Simulation summary

Formula & Space group & System & measured & Functional & Result \\
\hline
MnO2 & Pa-3 & - & MnO2 (phase not stated): bulk modulus = 340 GPa (polycrystal, adiabatic, Birch-Murnaghan fit, initial density 4.31 g/cm3, shock-wave Hugoniot) & r2SCAN+U & bulk modulus 260 GPa \\
orthorhombic BeO$_{4}$ScY & Pnma, #62 & gap: HSE06, wavelength: 589, thickness: 500 & - & r2SCAN with independent particles and HSE06's gap, where absorption reaches 1 per μm & photon energy at which absorption reaches 1 per μm 6.37 eV \\
monoclinic Li$_{2}$Ni$_{3}$O$_{6}$ & C2/m, #12 & - & - & r2SCAN meta-GGA & net moment 0.00 μB/atom \\
α-SeSn & Pnma, #62 & - & density = 6.179 g/cm³, cohesive energy = 619 kJ/mol (heats of formation) & DFT (PBE) & density 5.80 g/cm³; energy above competing phases -126 meV/atom; cohesive energy 3.33 eV/atom \\
tetragonal CoPd$_{3}$ & I4/mmm, #139 & - & - & r2SCAN meta-GGA & density 10.97 g/cm³; cohesive energy 4.23 eV/atom \\
trigonal As$_{2}$Te$_{2}$W & P3m1, #156 & - & - & r2SCAN+D4 & energy of formation -0.05 eV/atom \\
orthorhombic Ag$_{2}$Cu$_{2}$La$_{13}$Mn$_{2}$ & Immm, #71 & - & - & r2SCAN meta-GGA & largest atomic moment 3.67 μB; magnetisation 0.00 T; size of the spin polarisation at Fermi level 0.0 %; lead of parallel spins over the best other order -122 meV per magnetic atom \\
ZrCrP & Pnma & - & - & r2SCAN meta-GGA & largest atomic moment 2.60 μB; magnetisation 0.00 T; size of the spin polarisation at Fermi level 0.0 %; lead of parallel spins over the best other order -228 meV per magnetic atom \\
monoclinic FeNiO$_{5}$P & C2/c, #15 & - & - & HSE06 hybrid DFT & theoretical band gap 3.16 eV \\
monoclinic CsF$_{7}$KV & P2$_{1}$/m, #11 & - & - & r2SCAN+U & mass that the first step gives off as F2 5.3 % \\
monoclinic InLiS$_{2}$ & Cm, #8 & - & InLiS2 (orthorhombic wurtzite-type (beta-NaFeO2 type), Pna21): band gap = 3.72 eV (single crystal, 80 K, optical absorption edge); InLiS2 (orthorhombic, Pna21): density = 3.54 g/cm³ & r2SCANh & theoretical least direct gap 2.61 eV; density 3.40 g/cm³ \\
ferroelectric orthorhombic HfO$_{2}$ & - & - & - & r2SCANh & net moment 0.00 μB/atom \\